DFT results

According to MACE-MPA-0 (machine-learned potential), IrMnCoSi (F4̄3m, no. 216) has a polycrystalline longitudinal sound velocity of 5.360 km s⁻¹, a polycrystalline shear wave velocity of 2.494 km s⁻¹ and a θD from elastic constants of 360.4 K.
According to DFT (r2SCAN), cubic cesium cadmium bromide has a polycrystalline longitudinal sound velocity of 3.204 km s⁻¹, a polycrystalline shear wave velocity of 1.739 km s⁻¹ and a θD from elastic constants of 178.0 K.
According to MACE-MPA-0 (machine-learned potential), β-MgPd3 (Pm-3m) has a polycrystalline longitudinal sound velocity of 4.131 km s⁻¹, a polycrystalline shear wave velocity of 1.967 km s⁻¹ and a θD from elastic constants of 262.1 K.
At the DFT (PBEsol) level, SnGe₂C₃ (Imm2, no. 44) shows a polycrystalline longitudinal sound velocity of 7.237 km s⁻¹, a polycrystalline shear wave velocity of 4.432 km s⁻¹ and a θD from elastic constants of 617.4 K.
At the MACE-MPA-0 (machine-learned potential) level, Heusler ZrCu2Al (Fm-3m) shows a polycrystalline longitudinal sound velocity of 5.640 km s⁻¹, a polycrystalline shear wave velocity of 2.964 km s⁻¹ and a θD from elastic constants of 398.2 K.
According to PET-MAD-S 1.6 (machine-learned potential), scandium nitride (Fm3̄m, no. 225) (on the lattice of NbN) has a polycrystalline longitudinal sound velocity of 10.52 km s⁻¹, a polycrystalline shear wave velocity of 6.495 km s⁻¹ and a θD from elastic constants of 965.2 K. As measured, unstrained ScN (Fm-3m) has a Debye temperature of 721 K.
At the DFT (LDA) level, rock-salt SnS (Fm-3m) shows a polycrystalline longitudinal sound velocity of 4.640 km s⁻¹, a polycrystalline shear wave velocity of 2.623 km s⁻¹ and a θD from elastic constants of 303.2 K. In the lab, SnS (Pnma) shows a longitudinal speed of sound of 3715 m/s, or 3.715 km/s (ultrasonic pulse echo) and a transverse speed of sound of 1701 m/s, or 1.701 km/s (ultrasonic pulse echo). In the lab, SnS (orthorhombic, Pnma) shows a Debye temperature of 270 K (80 K).
According to MACE-MPA-0 (machine-learned potential), Ca₆AuSiN₂ (Fm3̄m, no. 225) (on the lattice of Ca6SiGeN2) has a polycrystalline longitudinal sound velocity of 4.898 km s⁻¹, a polycrystalline shear wave velocity of 2.944 km s⁻¹ and a θD from elastic constants of 336.1 K.
According to DFT (PBEsol), Al3P2As (Imm2) has a polycrystalline longitudinal sound velocity of 7.026 km s⁻¹, a polycrystalline shear wave velocity of 3.923 km s⁻¹ and a θD from elastic constants of 469.4 K.
According to SevenNet-0 (machine-learned potential), B2 YIr (Pm-3m) has a polycrystalline longitudinal sound velocity of 3.788 km s⁻¹, a polycrystalline shear wave velocity of 1.615 km s⁻¹ and a θD from elastic constants of 199.2 K.
According to DFT (PBEsol), cubic BTO (Pm3̄m, no. 221) (at 4 GPa) has a polycrystalline longitudinal sound velocity of 7.587 km s⁻¹, a polycrystalline shear wave velocity of 4.434 km s⁻¹ and a θD from elastic constants of 635.0 K. As measured, BaTiO3 (P4mm) at ambient pressure has a longitudinal speed of sound of 5.65 km/s (density 5.5 g/cm3) and a transverse speed of sound of 3.16 km/s (ceramic, poled, 90° cut to poling axis).
At the DFT (r2SCAN) level, AgInTe2 (P-4m2) (remark: doubtful) shows a polycrystalline longitudinal sound velocity of 3.203 km s⁻¹. In experiments on AgInTe2 (diamond-like, I-42d), the longitudinal speed of sound is 3.159 km/s (ceramic, ultrasonic resonance interference).
At the PET-OMat-S (machine-learned potential) level, beta-mercury sulfide (F4̄3m, no. 216) (on the lattice of CdS) shows a polycrystalline longitudinal sound velocity of 3.324 km s⁻¹, a polycrystalline shear wave velocity of 1.544 km s⁻¹ and a θD from elastic constants of 174.4 K. In the lab, unstrained HgS (cinnabar, P3121) shows a longitudinal speed of sound of 2.4 km/s and a transverse speed of sound of 1.27 km/s. In the lab, unstrained HgS (phase not stated) shows a Debye temperature of 152 K (calorimetric, extrapolated to 0 K).
According to MACE-MPA-0 (machine-learned potential), tantalum dioxide (Pa3̄, no. 205) has a polycrystalline longitudinal sound velocity of 5.970 km s⁻¹, a polycrystalline shear wave velocity of 2.497 km s⁻¹ and a θD from elastic constants of 377.9 K.
At the AM05 level, SrLa (P6̄m2, no. 187) shows a polycrystalline longitudinal sound velocity of 2.834 km s⁻¹, a polycrystalline shear wave velocity of 1.513 km s⁻¹ and a θD from elastic constants of 144.8 K.
At the MACE-MPA-0 (machine-learned potential) level, Si₃Sb₄ (Fd3̄m, no. 227) shows a polycrystalline longitudinal sound velocity of 3.601 km s⁻¹, a polycrystalline shear wave velocity of 1.596 km s⁻¹ and a θD from elastic constants of 179.4 K.
According to optB88-vdW, wurtzite SiGe has a polycrystalline longitudinal sound velocity of 6.237 km s⁻¹, a polycrystalline shear wave velocity of 3.864 km s⁻¹ and a θD from elastic constants of 452.0 K.
According to MACE-MPA-0+D3(BJ) (machine-learned potential), zirconium nickel tin (F4̄3m, no. 216) (on the lattice of ZrPtSn) has a polycrystalline longitudinal sound velocity of 4.540 km s⁻¹, a polycrystalline shear wave velocity of 2.808 km s⁻¹ and a θD from elastic constants of 332.5 K. When unstrained ZrNiSn (F-43m) is measured, the Debye temperature is 398 K (from elastic constants, speeds of sound).
At the PET-OMat-S (machine-learned potential) level, iron (Fm3̄m, no. 225) shows a polycrystalline longitudinal sound velocity of 5.185 km s⁻¹, a polycrystalline shear wave velocity of 3.334 km s⁻¹ and a θD from elastic constants of 500.6 K. Measurements on Fe (phase not stated) find a longitudinal speed of sound of 5950 m/s (polycrystal, 293 K, isotropic, unbounded solid), a transverse speed of sound of 3240 m/s (Armco iron (commercially pure)) and a Debye temperature of 470 K (low temperature limit).
According to SevenNet-l3i5 (machine-learned potential), PtIrSi (F4̄3m, no. 216) has a polycrystalline longitudinal sound velocity of 4.448 km s⁻¹, a polycrystalline shear wave velocity of 1.770 km s⁻¹ and a θD from elastic constants of 239.8 K.
According to DFT (PBE), cesium hexaiodostannate (Fm3̄m, no. 225) has a polycrystalline longitudinal sound velocity of 1.740 km s⁻¹, a polycrystalline shear wave velocity of 0.904 km s⁻¹ and a θD from elastic constants of 83.54 K.
At the rev-vdW-DF2 level, rock-salt niobium nitride shows a polycrystalline longitudinal sound velocity of 7.686 km s⁻¹, a polycrystalline shear wave velocity of 3.938 km s⁻¹ and a θD from elastic constants of 593.2 K. Measurements on NbN (Fm-3m) find a Debye temperature of 363 K (calorimetric, heat capacity). Measurements on NbN (hexagonal epsilon-NbN, P63/mmc) find a longitudinal speed of sound of 8.77 km/s (ceramic, 300 K, ultrasonic interferometry) and a transverse speed of sound of 4.91 km/s (ceramic, 300 K, ultrasonic interferometry).
At the DFT (PBE) level, B2 TaW shows a polycrystalline longitudinal sound velocity of 4.393 km s⁻¹, a polycrystalline shear wave velocity of 2.008 km s⁻¹ and a θD from elastic constants of 261.8 K.
At the PET-MAD-S 1.6 (machine-learned potential) level, cubic perovskite calcium titanate shows a polycrystalline longitudinal sound velocity of 9.264 km s⁻¹, a polycrystalline shear wave velocity of 5.357 km s⁻¹ and a θD from elastic constants of 786.2 K. Measurements on CaTiO3 (Pnma) find a Debye temperature of 750 K. Measurements on CaTiO3 (perovskite, Pnma) find a longitudinal speed of sound of 8.84 km/s (isotropic aggregate value) and a transverse speed of sound of 5.07 km/s (isotropic aggregate value).